Simulation summary

According to r2SCAN+rVV10, BiSnSbTe₄ (R3m) (remark: doubtful: it includes the strain energy of another functional's geometry) has a formation energy of -0.2 eV per atom.
According to PET-OMat-S (machine-learned potential), tetragonal GeS2 (I-42d) has a formation energy of -0.3 eV per atom. When GeS2 (P21/c) is measured, the formation enthalpy is -125 kJ/mol (at 298 K, by fluorine bomb calorimetry).
According to PBE+D3(BJ), ordered Ge₀.₅Sn₀.₅O₂ (C2) has a formation energy of -1.4 eV per atom.
At the WC level, ordered ScTa₀.₅Nb₀.₅O₄ (C2) (remark: doubtful: it includes the strain energy of another functional's geometry) shows a formation energy of -3.2 eV per atom.
At the r2SCAN level, W₂NbSiGe₅ (Cm) (remark: doubtful: it includes the strain energy of another functional's geometry) shows a formation energy of 0.0 eV per atom.
According to PBE, a sheet of NbWTe3Se (remark: doubtful: it includes the strain energy of another functional's geometry) has a formation energy of -0.3 eV per atom.
At the LDA level, β-GaS (remark: doubtful: it includes the strain energy of another functional's geometry) shows a formation energy of -0.7 eV per atom. In the lab, it shows a formation enthalpy of -209.3 kJ/mol, or -1.085 eV/atom (298 K).
At the LDA level, alpha-PbO (P4/nmm) (remark: doubtful: it includes the strain energy of another functional's geometry) shows a formation energy of -1.3 eV per atom. In experiments on PbO (P4/nmm), the formation enthalpy is -219 kJ/mol (litharge, 298 K).